Computed values

PBE run on w-BN (10-10), 11.1 Å film finished: IP = 6.42 eV
WC run on LaRh2As2 (P4/nmm, No. 129) finished: DOS near E_F (about ±0.2 eV) = 0.702 states/eV per atom
MACE-MPA-0 (machine-learned potential) run on CaIn2 (P6_3/mmc, No. 194) finished: mean atomic volume = 27.2 Å^3/atom
PBEsol run on Ba2HfZrO6 (P4/mmm, No. 123), point defect N(O) (next to 2 Hf), 1 in 18 finished: unit cell dimension a = 4.188 angstrom, lattice parameter c = 8.340 angstrom, average distance from the impurity site to the 2 nearest atoms = 2.137 angstrom, change in average atomic volume = 0.679 %
HSE06 run on MgCdS2 (11-20) (P3m1, No. 156), 6.2 Å film finished: IP = 6.87 eV
PBEsol run on PtSeTe (P3m1), (11-20) surface, 9.8 Å film finished: DOS near E_F (about ±0.2 eV) = 0.292 states/eV per atom
PBE run on pyrite IrTe2 (001), 13.1 Å film finished: mean nearest-neighbor separation = 2.644 angstrom, vertical distance between the film's topmost and bottommost nuclei = 11.59 angstrom, shortest nearest-neighbor distance = 2.590 angstrom
PBEsol run on W2MoGe2Si4 (Fmm2, No. 42) finished: lowest zone-center optical phonon frequency (negative if imaginary) = 120.6 cm^-1
PBEsol run on α-quartz SiO2 (P3221), (0001) surface, 10.9 Å film finished: IP = 8.35 eV [experiment: SiO2 (amorphous): ionisation energy = 9.4 eV]
PBE run on HfTiGe2Si2 (F222), (110) surface, 10.9 Å film finished: mean nearest-neighbor separation = 2.604 angstrom, vertical distance between the film's topmost and bottommost nuclei = 10.44 angstrom, shortest nearest-neighbor distance = 2.555 angstrom
PBE run on HfTiN2 (110) (P4/mmm, No. 123), 6.6 Å film finished: E_vac − E_F = 2.47 eV
revPBE+D3(BJ) run on CsSrBr3 (100) (Pnma, No. 62), 8.4 Å film finished: conduction band minimum below the vacuum level = 2.15 eV
WC run on Zn4Se2TeS (100) (I-42m, No. 121), 5.7 Å film finished: IP = 5.78 eV
revPBE run on W3Ge2Si4, film, in (100) orientation,, about 12 Å thick ({112} on the underlying tetragonal axes), with Ta for the outermost Si finished: computed bandgap = 0.00 eV
MACE-MPA-0 (machine-learned potential) run on Co2FeSi (Fm-3m), neutral Fe vacancy, 32-atom cell, from the pure elements finished: formation enthalpy = 0.71 eV
PBE+D3(BJ) run on WMo3Te8 (Pm, No. 6) finished: mean atomic volume = 24.4 Å^3/atom
PBE run on Ge2SSe (R3m, No. 160), neutral point defect V(S), 28-atom cell, from the pure elements (remark: doubtful: it includes the strain energy of another functional's geometry) finished: formation enthalpy = 1.92 eV
PBE run on RuFeNiAl (F-43m, No. 216), point defect Ir(Ru), 1 in 8 finished: unit cell dimension a = 5.886 angstrom, average distance from the impurity site to the 8 nearest atoms = 2.558 angstrom, change in average atomic volume = 0.229 %
HSE06@PBE run on Ga2AlN3 (11-20) (P3m1, No. 156), 6.3 Å film finished: IP = 6.70 eV
LDA run on Li4SSe (11-20) (R-3m, No. 166), 6.2 Å film finished: IP = 5.46 eV
PBEsol run on corundum-type Ti2O3 (R-3c) finished: mean atomic volume = 10.2 Å^3/atom [experiment: volume = 10.44 Å³/atom (diffraction)]
r2SCAN run on TaSi4C5 (P3m1, No. 156), point defect B(C) (site 3 of 5), 1 in 20 finished: energy of substitution = 1.30 eV
PBEsol run on B3 AlAs (110), 6.1 Å film finished: IP = 5.43 eV [experiment: AlAs (F-43m): ionisation energy = 6 eV]
r2SCAN run on NaCl-type CdS (110), 9.5 Å film finished: E_vac − E_F = 5.01 eV [experiment: CdS (P63mc): work function = 4.7 eV]
PET-OMAD-S (machine-learned potential) run on B1 HfC (001), 11.6 Å film finished: surface formation energy = 1.91 J m⁻² [experiment: HfC (phase not stated): mean surface energy = 2.13 J/m² (1723 K, multiphase equilibrium)]
PBEsol+D3(BJ) run on wurtzite GaN (P63mc), (10-10) surface, 11.0 Å film finished: IP = 5.77 eV [experiment: GaN (P63mc): ionisation energy = 7.5 eV (p-type; sum of electron affinity and band gap)]
PET-OMAD-S (machine-learned potential) run on alpha-LaC2 (001), 13.1 Å film finished: surface formation energy = 0.74 J m⁻²
PET-OMat-S (machine-learned potential) run on Pd2Ni3 (Immm, No. 71) (remark: without LO-TO splitting) finished: ω_max(Γ) = 237 cm^-1
r2SCAN+rVV10 run on SnBiSbTe4 (R-3m, No. 166), nanosheet, 2 layers finished: energy of cleavage = 0.30 J m⁻²
LDA run on SeS2 (C2, No. 5) finished: mean atomic volume = 21.2 Å^3/atom
MACE-MPA-0+D3(BJ) (machine-learned potential) run on alpha-Mg3Bi2 (11-20), 4.7 Å film finished: surface formation energy = 0.57 J m⁻²
HSE06@PBE run on Y2TaNbO8 (P2, No. 3) finished: computed bandgap = 5.56 eV